Formula, Symmetry, System, Theory, Calculated electronic band gap [eV], experiment
Zn3AuSr, #42, -, HSE06, 0.00, -
Hf2ZrN, Cmmm, +2.4% uniaxial strain along [010], HSE06, 0.00, -
germanium dioxide, #141, -, PBEsol, 2.37, "GeO2 (rutile, P42/mnm): band gap = 4.68 eV (10 K, optical absorption)"
ZnHgCd2STe3, #38, -, r2SCANh+SOC, 0.50, -
Sb2OSTe, #12, -, HSE06+D3(BJ), 0.62, -
PdIr2Cr3Zr6, #65, -, HSE06, 0.00, -
Cd2K2OSe2, #12, +1.5% (010) biaxial strain, evGW@r2SCAN, 2.83, -
L12 FePt3, -, -, LDA, 0.00, -
ZnSc2GeN4, Pm, -, HSE06, 2.29, -
AlRu3W2, #123, -, HSE12s+SOC, 0.00, -
AlIn2P2As, #119, -, PBEsol+D3(BJ), 0.80, -
Zn2Mg3Se2Te3, #160, "+3% biaxial strain parallel to (10-10), zero out-of-plane strain", DD-RSH-CAM, 2.14, -